N12 gives rhombohedral NiGeO₃ in No. 155 (ordered, space group R32, 88% unlike pairs) (remark: not the ground state; doubtful: it includes the strain energy of another functional's geometry) a ΔHf of -1.2 eV per atom.
PBEsol predicts that orthorhombic PtNiNb₅Ti in No. 25 has a volume of 16 A^3/atom.
rSCAN gives cubic In₂Ge in No. 225 (remark: doubtful: it includes the strain energy of another functional's geometry) a ΔHf of 0.1 eV per atom.
LDA predicts that monoclinic Sn₂CdNa₆ in No. 12 (at 6 GPa) has a volume of 22 A^3/atom.
rev-vdW-DF2 gives triclinic Pt₂SnZrSe₈ in No. 1 an energy difference ΔE with respect to the P2/m ordered configuration of -18.65 meV per atom.
HSE06 predicts that orthorhombic NbWTe₄ in No. 35 has a theoretical energy gap of 0.0 eV.
HSE06 predicts that orthorhombic V₂MgO₅ in No. 63 has a theoretical energy gap of 3.5 eV.
PBEsol predicts that tetragonal NiIr₃ in No. 123 has a volume of 13 A^3/atom.
AM05 predicts that tetragonal PdSrTe in No. 109 (remark: doubtful: the gap is so narrow that the bands may be crossed or inverted) has a theoretical energy gap of 0.1 eV.
WC gives tetragonal PaAsSe in No. 129 (remark: doubtful) a net spin moment of 0.1 μB per atom.
r²SCAN gives chalcopyrite silver indium selenide a Voigt–Reuss–Hill shear modulus of 13.62 GPa, a polycrystalline Young's modulus (Hill) of 37.53 GPa, an elastic constant C11 of 62.40 GPa, an elastic constant C12 of 45.77 GPa and an elastic constant C13 of 45.89 GPa.
BLYP predicts that β′-RuTa (at 8 GPa) has a volume of 16 A^3/atom. In experiments on RuTa (P4/mmm) at ambient pressure, the volume is 15.79 Å³/atom (diffraction).